Computed values

compound & symmetry & system & lab value & functional & remark & result \\
\hline
Ga6PAs3Sb2 & Pmm2 & - & - & PBEsol+D3 & - & volume 24.1 Å³ per atom \\
trigonal SnSi$_{5}$ & P3m1, no. 156 & under biaxial strain of +1.2% in the (0001) plane & - & LDA & without LO-TO splitting & top optical phonon 492 cm⁻¹ \\
ZrSSe & - & ultrathin sheet & - & LDA & doubtful & ionization potential 5.87 eV \\
hexagonal La$_{3}$AgGeS$_{7}$ & P6$_{3}$, no. 173 & under biaxial strain of +1% in the (0001) plane & - & SevenNet-0+D3(BJ) (machine-learned potential) & - & volume 22.7 Å³ per atom \\
trigonal CsTlCl$_{2}$ & P-3m1, no. 164 & - & - & PBEsol & - & lowest optical phonon at the zone centre (negative if imaginary) 26.42 cm⁻¹ \\
tetragonal V$_{3}$PdZn$_{8}$ & P4/mmm, no. 123 & - & - & PBE & not the ground state; doubtful & volume 14.3 Å³ per atom \\
rhombohedral ordered Sn$_{0.5}$Ge$_{2.5}$N$_{4}$ & R-3m, no. 166 & - & - & HSE06@PBE & - & calculated band gap 2.55 eV \\
monoclinic TlV$_{3}$O$_{2}$F$_{6}$ & P2$_{1}$/c, no. 14 & - & - & r²SCAN & - & net moment 0.50 μB per atom \\
2H-SiC & - & under biaxial strain of +1.6% in the (10-10) plane & unstrained SiC (cubic, F-43m): smallest direct gap 6.0 eV (300 K) & HSE06 & - & calculated smallest direct gap 4.998 eV \\
trigonal Sc$_{2}$Ge$_{2}$O$_{5}$ & P-3m1, no. 164 & - & - & r2SCAN+rVV10 & - & volume 12.8 Å³ per atom \\
cubic Ca$_{3}$CTe & Pm-3m, no. 221 & uniaxial strain ε = -0.75% along [001] & - & TPSS & - & volume 25.3 Å³ per atom \\
wurtzite AlP & - & uniaxial strain ε = +3% along [1-100] & - & GFN1-xTB (tight binding) & - & volume 21.8 Å³ per atom \\
tetragonal ordered AlP$_{0.5}$As$_{0.5}$ & P-4m2, no. 115 & with the lattice vectors of Ga$_{2}$PAs & - & PBEsol & doubtful & mean electron mass 0.32 electron masses \\
rhombohedral Al$_{7}$P$_{2}$As$_{5}$ & R3m, no. 160 & (0001)-plane biaxial strain: +1%, cell clamped out of plane & - & PBE & doubtful & mean electron mass 0.34 electron masses \\
tetragonal TiVO$_{4}$ & I-4m2, no. 119 & - & - & PBEsol & - & density of states within about 0.2 eV of the Fermi level 0.516 states/eV per atom; spin polarisation near the Fermi level 88.98 %; largest spin moment on one atom 0.723 μB \\
magnetite (Fe$_{3}$O$_{4}$) & Fd-3m, no. 227 & - & volume 10.56 Å³/atom (diffraction) & SevenNet-0 (machine-learned potential) & not the ground state & volume 11.2 Å³ per atom \\
rhombohedral ordered Sc$_{0.8}$In$_{0.2}$N & R-3m, no. 166 & under biaxial strain of +1% in the (0001) plane & - & MACE-MPA-0 (machine-learned potential) & - & volume 12.0 Å³ per atom \\
hexagonal AgIn & P-6m2, no. 187 & under biaxial strain of -2% in the (11-20) plane & - & PBE & doubtful & energy relative to the unstrained cell 3.390 meV/atom \\
tetragonal Nb$_{2}$Cr$_{2}$CN & P4mm, no. 99 & under biaxial strain of -1.5% in the (001) plane & - & PET-OMAD-S (machine-learned potential) & - & energy relative to the unstrained cell 9.632 meV/atom; mean in-plane stress, positive in tension -9.665 GPa \\
tetragonal BaMn$_{2}$As$_{2}$ & I4/mmm, no. 139 & under biaxial strain of +1% in the (001) plane & - & LAK & - & net moment 0.00 μB per atom \\
rhombohedral NaNbO$_{3}$ & R3m, no. 160 & - & NaNbO3 (Pbcm): smallest direct gap 4.45 eV (295 K, spectroscopic ellipsometry) & HSE06@PBE & - & calculated smallest direct gap 5.081 eV \\
BaTiO3 & Amm2 & - & refractive index 2.395 (orthorhombic, at 589 nm, least principal value); BaTiO3 (P4mm): electronic permittivity 5.76 (square of refractive index) & PBEsol & - & mean electronic relative permittivity 5.568; long-wavelength refractive index (mean over directions) 2.360 \\
tetragonal NiSiBr$_{6}$ & P4/mmm, no. 123 & - & - & rev-vdW-DF2 & - & density 3.822 g/cm³; mean distance to the nearest neighbour 2.464 Å; lattice constant a 4.977 Å; lattice constant c 9.929 Å; mean distance from the Br site to its first shell of neighbours 2.475 Å \\
Ti7NiSi8 & Cm & at 16 GPa & - & PBE & - & lattice constant a 9.670 Å; lattice constant b 7.064 Å; lattice constant c 6.278 Å; density 4.790 g/cm³; mean distance to the nearest neighbour 2.401 Å; shortest distance from Si to its first shell of neighbours 2.327 Å \\
defect chalcopyrite HgIn$_{2}$Te$_{4}$ & - & - & - & PBEsol & - & mean electron mass 0.06 electron masses \\
cubic Be$_{3}$VO$_{4}$ & Pm-3m, no. 221 & - & - & PBEsol & - & density 4.049 g/cm³; mean distance to the nearest neighbour 1.938 Å; lattice constant a 3.876 Å; mean distance from the Be site to its 6 nearest neighbours 1.938 Å \\
rhombohedral Fe$_{3}$PbSn & R-3m, no. 166 & - & - & PBE & - & density of states within about 0.2 eV of the Fermi level 0.568 states/eV per atom; largest spin moment on one atom 2.234 μB \\
cubic SiGeC$_{4}$N$_{8}$ & P-43m, no. 215 & - & - & PET-OMAD-S (machine-learned potential) & - & volume 22.2 Å³ per atom \\
In3GaSe3S & P3m1 & +3% biaxial strain in the (0001) plane & - & PBE+D3(BJ) & - & strain normal to the (0001) plane -2.604 % \\
rhombohedral HgCdSeTe & R3m, no. 160 & - & - & MACE-MPA-0 (machine-learned potential) & - & volume 33.6 Å³ per atom \\
RuCo3Si4 & R3 & +3.6% shear strain between [1-100] and [0001] & - & PBEsol & - & mean distance to the nearest neighbour 2.302 Å; shortest distance from Co to its first shell of neighbours 2.273 Å; longest distance from Co to its first shell of neighbours 2.829 Å \\
orthorhombic BaPb & Cmcm, no. 63 & - & - & PBE & doubtful & mean Fermi velocity 3.589 10⁵ m/s \\